Formula  Space group  Case  experiment  Method  Remark  Highest zone-center phonon [cm-1]
ZrSiC₂  No. 160  +2.25% uniaxial strain along [0001]  -  r²SCAN  without LO-TO splitting  745
In3ScAl2N6  P31m  -  -  r²SCAN  without LO-TO splitting  698
MgSe₂  No. 139  -  -  LDA  without LO-TO splitting  181
MgNi₄S₆  No. 148  -  -  PET-OMat-S (machine-learned potential)  without LO-TO splitting  380
cobalt(II) selenide (CoSe)  No. 194  at 6 GPa  -  GGA-PBE  without LO-TO splitting  247
ZrTiO4  Cmmm  +0.8% biaxial strain in the (100) plane  unstrained ZrTiO4 (zirconium titanate, Zr/Ti disordered, Pbcn): highest zone-centre phonon 790 cm⁻¹ (powder, Raman spectroscopy)  PET-OMAD-S (machine-learned potential)  without LO-TO splitting  760
NaCl-type zinc sulphide  -  -  ZnS (F-43m): highest zone-centre phonon 276.9 cm⁻¹ (inelastic neutron scattering at room temperature)  r²SCAN  without LO-TO splitting  83
AuPS₄  No. 82  -  -  r²SCAN  without LO-TO splitting  521
KLiVF6  F-43m  -  -  PET-OMat-S (machine-learned potential)  without LO-TO splitting  571
LiCaIn₂  No. 216  -  -  RPBE  without LO-TO splitting  246
Sr₂ZrCrO₆  No. 123  -  -  PET-OMat-S (machine-learned potential)  without LO-TO splitting  759
hexagonal-diamond germanium  No. 194  -  highest zone-centre phonon 299 cm⁻¹ (4-layer polytype, powder, Raman)  GGA-PBE  without LO-TO splitting  276
germanium selenide (GeSe)  -  nanosheet, +4.8% uniaxial strain along a shortest lattice vector  -  LDA  without LO-TO splitting  241
SnSi₅Ge₆  No. 5  +2% biaxial strain in the (010) plane, other dimensions held  -  GFN1-xTB (tight binding)  without LO-TO splitting  316
ordered Sc₀.₅Al₀.₅N  No. 166  +3% uniaxial strain along [11-20], other dimensions held  -  r²SCAN  without LO-TO splitting  679
wurtzite boron nitride  -  -2.25% biaxial strain in the (0001) plane  unstrained BN (hexagonal, AA' stacking, P63/mmc): highest zone-centre phonon 1367 cm⁻¹ (infrared spectroscopy)  GFN1-xTB (tight binding)  without LO-TO splitting  1090
Nb₂CSi  No. 166  -  -  PET-MAD-S 1.6 (machine-learned potential)  without LO-TO splitting  617
rhombohedral aluminum carbide  -  +4.5% biaxial strain in the (0001) plane, other dimensions held  unstrained Al4C3 (R-3m): highest zone-centre phonon 864.4 cm⁻¹ (powder, Raman)  GGA-PBE  without LO-TO splitting  825
ZrPtS₄  No. 12  +1.6% uniaxial strain along [001]  -  rVV10  without LO-TO splitting  328
titanium nitride (TiN)  -  -  -  GGA-PBE  without LO-TO splitting  507
NaHgAsS₃  No. 9  -  -  PET-MAD-S 1.6 (machine-learned potential)  without LO-TO splitting  362
6H-cadmium iodide  No. 164  -  -  PET-OMAD-S+D3(BJ) (machine-learned potential)  without LO-TO splitting  152
2H-molybdenum ditelluride  -  +2% biaxial strain in the (0001) plane  unstrained MoTe2 (P63/mmc): highest zone-centre phonon 290 cm⁻¹ (micro-Raman)  r2SCAN+rVV10  without LO-TO splitting  289
yttrium orthoaluminate (YAlO₃)  No. 155  at 2 GPa  -  GGA-PBEsol  without LO-TO splitting  705
AgIn  No. 12  -1.5% biaxial strain in the (001) plane  -  LDA  without LO-TO splitting  170
C  Fd-3m  at 1.5 GPa  C (diamond, Fd-3m) at ambient pressure: highest zone-centre phonon 1332 cm⁻¹ (single crystal, Raman)  LDA  without LO-TO splitting  1328
niobium diselenide (NbSe₂)  -  nanosheet  -  SevenNet-0 (machine-learned potential)  without LO-TO splitting  270
TlScF4  P4/mmm  -  -  PET-MAD-S 1.6 (machine-learned potential)  without LO-TO splitting  512
HgBa₂CuO₄  No. 123  -  -  r²SCAN  without LO-TO splitting  619
MgScSe₂I  No. 119  at 1.5 GPa  -  r²SCAN  without LO-TO splitting  305
B1 lanthanum arsenide  -  -  -  revPBE+D3(BJ)  without LO-TO splitting  143
Hf₂VMoN₄  No. 99  -  -  PET-OMat-S (machine-learned potential)  not the ground state; without LO-TO splitting  643